First-principles data

With MS0, we obtain for a platinum-on-iron substitution (Pt_Fe) in cubic Fe₄MnO₈Zn (space group F4̄3m, no. 216) (site fraction 1/8) (remark: doubtful: the average over energy may be far from the value at the Fermi level itself, and can even change the other way) a D(E) averaged from about 0.4 eV below to about 0.4 eV above E_F of 0.253 states/eV per atom and a near-E_F spin polarization of -39.85 %. With GGA-PBEsol, we obtain for a neutral silicon vacancy defect (Vac_Si) (site 4 of 5) in orthorhombic SiSn (space group Imm2, no. 44) (tin-rich, 30 atoms/cell) (remark: doubtful) a defect formation enthalpy ΔH_f of 1.45 eV. With r2SCAN+D3(BJ), we obtain for rhombohedral GeSbSe₃ (space group R3̄, no. 148) (remark: doubtful: two programs disagree under rev-vdW-DF2) a cell parameter along the c axis of 20.23 Å. With HSE12, we obtain for tetragonal NbTi(110) (space group P4/mmm, no. 123) (12.1 Å thick film) a work function of 4.86 eV. Calculations on tetragonal Au₂CoNiSn₈ (space group I4/mmm, no. 139) with HSE yield a D(E) averaged from about 0.4 eV below to about 0.4 eV above E_F of 0.368 states/eV per atom and a largest normal-mode wavenumber at the simulation cell's Brillouin-zone center of 170.8 cm⁻¹. Calculations on an arsenic-on-tellurium substitution (As_Te) (site 3 of 4) in trigonal Cd₅MgSe₂Te₄ (space group P3m1, no. 156) (site fraction 1/12) with MACE-MPA-0 (machine-learned potential) yield a ΔE_sub of 1.00 eV. With DSH, we obtain for a lead-on-calcium substitution (Pb_Ca) in cotunnite-type CaF₂ (site fraction 1/8) a theoretical maximum gap around the Fermi energy of 9.813 eV and a theoretical E_LUMO − E_HOMO of 9.813 eV. Experimentally, undoped CaF2 (Fm-3m) has a band gap of 12.0 eV. Calculations on a neutral iridium vacancy defect (Vac_Ir) in orthorhombic Ir₂MoRu₄W (space group Amm2, no. 38) (32-atom supercell, referenced to the pure elements) with HSE (remark: doubtful: it includes the strain energy of another functional's geometry) yield a defect formation enthalpy ΔH_f of 4.41 eV. Calculations on a neutral germanium vacancy defect (Vac_Ge) in tetragonal CuGaGeZr (space group P4/nmm, no. 129) (32-atom supercell, referenced to the pure elements) with optPBE-vdW (remark: doubtful: it includes the strain energy of another functional's geometry) yield a defect formation enthalpy ΔH_f of 2.23 eV. With HSE12s, we obtain for the (110) surface of Ta5W4Al (space group P4/mmm) (4.6 Å film) (remark: doubtful: it includes the strain energy of another functional's geometry) a γ_surf of 3.00 J m-2. Calculations on rhombohedral Br₆K₄Mn (space group R3̄c, no. 167) with GGA-PBEsol yield a maximum local spin moment of 4.487 Bohr magnetons. Calculations on monoclinic Ga₂In₄Sr₃(010) (space group C2/m, no. 12) (4.9 Å thick film) with r²SCAN yield a γ_surf of 0.73 J m-2. Calculations on Sn substituting for Ge in Ti5Ge3 (space group P-31m) (1 in 18) with GGA-PBEsol yield a ΔE_sub of 1.18 eV. With LDA, we obtain for a rhodium-on-cobalt substitution (Rh_Co) in hexagonal CoInSc₃ (space group P6₃/mmc, no. 194) (site fraction 1/6) (remark: doubtful: it includes the strain energy of another functional's geometry) a ΔE_sub of -0.57 eV. With BLYP, we obtain for a neutral zinc vacancy defect (Vac_Zn) in rhombohedral MnO₆Ti₂Zn (space group R3, no. 146) (40-atom supercell, referenced to the pure elements) (remark: doubtful: it includes the strain energy of another functional's geometry) a defect formation enthalpy ΔH_f of 1.51 eV. With GGA-PBEsol, we obtain for neutral interstitial nitrogen (Nᵢ) in cubic K₂O₆TaZr (space group Fm3̄m, no. 225) (30-site supercell) a D(E) averaged from about 0.4 eV below to about 0.4 eV above E_F of 0.110 states/eV per atom.